{"compound": "Co2Fe5Pd", "space_group": "Imm2", "method": "r²SCAN", "calculated band gap [eV]": 0.00}
{"compound": "γ′-Ni3Al", "space_group": "Pm-3m", "system": "biaxially strained by -1% in the (001) plane", "method": "HSE", "magnetic moment per atom [Bohr magnetons per atom]": 0.30, "lab value": "unstrained Ni3Al (Pm-3m): net moment 0.0563 μB/atom (at a low temperature)"}
{"compound": "FeSnPb", "space_group": "Ima2", "system": "spins ferromagnetic", "method": "r²SCAN", "magnetic moment per atom [Bohr magnetons per atom]": 0.90}
{"compound": "ordered In0.5Al0.5O", "space_group": "Cm", "method": "r²SCAN", "remark": "doubtful: it relaxed to a cell whose proportions differ from the given one's by over 8%", "calculated band gap [eV]": 0.39}
{"compound": "Ti2RuNiBi2", "space_group": "I-42d", "system": "+0.8% biaxial strain in the (001) plane", "method": "HSE", "relative change in the (001) interplanar spacing [%]": -0.684}
{"compound": "ZnSnSeTe", "space_group": "P3m1", "method": "rVV10", "formation enthalpy [eV per atom]": -0.33}
{"compound": "Y2CN2O2", "space_group": "P6_3/mmc", "method": "GGA-PBEsol", "second-order elastic constant C33 [GPa]": 245.4, "second-order elastic constant C44 [GPa]": 9.91, "Poisson's ratio (Hill)": 0.397}
{"compound": "MgCd5S3Te3", "space_group": "P3m1", "method": "r²SCAN", "me* [m_e]": 0.14}
{"compound": "ordered Cd0.5Mg0.5Se", "space_group": "Pmmn", "system": "cell parameters taken from PbMgSe2", "method": "r²SCAN+rVV10", "remark": "doubtful", "onset of the high-absorption region (α ≥ 10/μm) [eV]": 2.056, "imaginary part of the refractive index at 589 nm": 0.527}
{"compound": "SnBi4S7", "space_group": "Cm", "system": "-1.5% uniaxial strain along [100]", "method": "HSE", "longest center-to-vertex distance in the S coordination polyhedron [angstrom]": 3.097, "average Poisson strain [%]": 0.412}
{"compound": "CuHfF6", "space_group": "R-3", "method": "GGA-PBEsol", "density ρ [g/cm3]": 4.846, "avg. NN distance rNN [angstrom]": 1.988, "lattice parameter along the a axis [angstrom]": 5.533, "cell length c [angstrom]": 13.80, "⟨dNN⟩ (Cu site, 6-fold coordination) [angstrom]": 2.000}
{"compound": "Ca2AlCrF10", "space_group": "P-1", "system": "at a pressure of 6 GPa", "method": "SCAN0", "magnetic moment per atom [Bohr magnetons per atom]": 0.21}
{"compound": "Cs2NaFeBr6", "space_group": "Fm-3m", "method": "HSE", "remark": "not the ground state", "formation enthalpy [eV per atom]": -1.51}
{"compound": "Ag2Li2MoO4", "space_group": "C2/m", "system": "on the lattice of Na2Li2MoO4", "method": "GGA-PBEsol", "magnetic moment per atom [Bohr magnetons per atom]": 0.07}
{"compound": "C32H34N2O2S2", "space_group": "P-1", "system": "at 3 GPa", "method": "mTASK", "remark": "doubtful", "me* [m_e]": 1.98}
{"compound": "SrNiCuZn", "space_group": "R3m", "method": "HSE", "formation enthalpy [eV per atom]": -0.15}